Calculated properties

With GGA-PBE, we obtain for tetragonal In2Ni9Pr (P4/mbm) a formation energy of -0.20 eV per atom.
With GGA-PBE, we obtain for InB3O6 (C2) a density of 3.245 g/cm³, a mean distance to the nearest neighbour of 1.453 Å, a lattice constant a of 6.208 Å, a lattice constant b of 6.095 Å, a lattice constant c of 6.583 Å and a β of the conventional cell of 91.84 °.
With r²SCAN, we obtain for orthorhombic yttrium orthoaluminate (Imma) a volume of 10.1 Å³ per atom. In the lab, YAlO3 (P63/mmc) shows a volume of 12.34 Å³/atom (diffraction).
With GGA-PBEsol, we obtain for hexagonal Ta2Zr3Si3 (P6_3/mcm) a volume of 17.5 Å³ per atom.